Calculated properties

crystal  space group  system  lab value  method  remark  result
ordered Cd0.5Zn0.5O  R3m, #160  -  -  PBEsol  without LO-TO splitting  highest optical phonon frequency at Γ 540 cm^-1
B1 HLi  -  at 20 GPa  HLi (Fm-3m) at ambient pressure: highest zone-centre phonon = 592.4 cm⁻¹  LDA  without LO-TO splitting  highest optical phonon frequency at Γ 951 cm^-1
Al2C2HfW3  P3m1, #156  -  -  r2SCAN  -  volume 14 Å³/atom
AuPt2Sc3  P-3m1, #164  -  -  AM05  -  density of states N(E) averaged over approximately E_F ± 0.4 eV 0.677 states/eV per atom; alloy formation enthalpy from the Pm-3m parent compounds ScAu and ScPt 5.551 meV/atom
Li2PtAl  F-43m  -  volume = 13.47 Å³/atom (diffraction)  LDA  -  volume 13 Å³/atom
ZrO2  P42/nmc  +1% biaxial strain in the (001) plane  ZrO2 (tetragonal, P42/nmc): smallest direct gap = 5.87 eV (film, nanostructure, 5 nm layers in Al2O3 nanolaminate, Al2O3 absorption subtracted, optical transmission and reflection)  GW (G₀W₀@PBE)  -  calculated direct band gap 5.435 eV
rock-salt CZr  -  +0.75% biaxial strain in the (001) plane  -  PBEsol  -  c-axis resistivity–mean free path product 32.69 10⁻¹⁶ Ω m²; E_strain 2.409 meV/atom; average in-plane stress (tensile positive) 3.999 GPa
GeS2  I-42d, #122  on the lattice of GeSe2  -  PBEsol  -  m_e* 0.55 m0
α-N2SZr2  -  -1.5% biaxial strain in the (0001) plane  N2SZr2 (P63/mmc): optical gap = 2.9 eV (film, nanostructure, 99 nm, ellipsometry)  LDA  -  calculated VBM–CBM gap 0.5 eV
alpha-GeTe  R3m  -  GeTe (Fm-3m): volume = 26.81 Å³/atom (diffraction)  MACE-MPA-0 (machine-learned potential)  -  volume 29 Å³/atom
BCZr2  P-3m1, #164  -  -  PET-OMat-S (machine-learned potential)  -  volume 14 Å³/atom
AgCuRhRu  F-43m, #216  -  -  PBEsol  -  calculated VBM–CBM gap 0.0 eV
Na3LiCl4  Pm-3m  -  -  PET-OMAD-S (machine-learned potential)  doubtful: the cell and its end members may not have kept one structure  alloy formation enthalpy from the Fm-3m parent compounds LiCl and NaCl 26.11 meV/atom
ordered Cd0.5Zn0.5Se  R3m, #160  on the lattice of MgZnSe2  unstrained Cd0.5Zn0.5Se (alloy, F-43m): band gap = 2.1 eV (experimental value quoted from Adachi's 2009 compilation)  r²SCAN+D3(BJ)  -  calculated direct band gap 1.356 eV
Mg3CdAg4  Im-3m  -  -  PBE  -  enthalpy of formation -0.2 eV/atom
ordered Hf0.75Zr0.25N  Pm-3m, #221  -  -  PBEsol  -  density of states N(E) averaged over approximately E_F ± 0.4 eV 0.309 states/eV per atom; shear modulus (VRH average) 166.4 GPa; isotropic Young's modulus in the Voigt–Reuss–Hill (VRH) scheme 418.2 GPa; maximum phonon frequency at Γ (simulation cell) 528.6 cm^-1; alloy formation enthalpy from the Fm-3m parent compounds ZrN and HfN 0.879 meV/atom; VRH Poisson's ratio 0.256
ordered Hf0.75Ti0.25N  P4/mmm, #123  -  -  PET-OMAD-S (machine-learned potential)  -  elastic stiffness c44 114.8 GPa; VRH Poisson's ratio 0.240; longitudinal sound velocity v_l (polycrystalline) 6.126 km s⁻¹; transverse acoustic velocity v_T in polycrystalline form 3.582 km s⁻¹; Debye temperature from elastic constants 532.9 K
ordered Cd0.5Zn0.5S  P3m1, #156  -  -  PET-OMAD-S (machine-learned potential)  -  enthalpy of formation -0.7 eV/atom
rutile O2Sn  P42/mnm, #136  at 12 GPa  -  PBEsol  -  change in cell volume -5.414 %
F6NaSb  Fm-3m, #225  +3% uniaxial strain along [111]  unstrained F6NaSb (Fm-3m): volume = 17.13 Å³/atom (diffraction)  PBEsol  -  volume 18 Å³/atom
WSiN2  P3m1  -  -  PBEsol  -  enthalpy of formation -0.7 eV/atom
blue gold (AuIn2)  -  -3% biaxial strain in the (001) plane  -  PBEsol  doubtful  E_strain 9.855 meV/atom
antifluorite Mg2Si  -  +1.5% uniaxial strain along [001]  unstrained Mg2Si (Fm-3m): shear modulus = 47.6 GPa (single crystal, isotropic average of measured single-crystal elastic constants), Young's modulus = 117 GPa, Poisson's ratio = 0.18  PBEsol  -  shear modulus (VRH average) 45.81 GPa; isotropic Young's modulus in the Voigt–Reuss–Hill (VRH) scheme 107.1 GPa; E_strain 1.620 meV/atom; σ_uniaxial (tensile > 0) 1.637 GPa; VRH Poisson's ratio 0.169; longitudinal sound velocity v_l (polycrystalline) 7.592 km s⁻¹
θ-Al2Cu  -  -  volume = 14.96 Å³/atom (diffraction)  PBEsol  -  volume 14 Å³/atom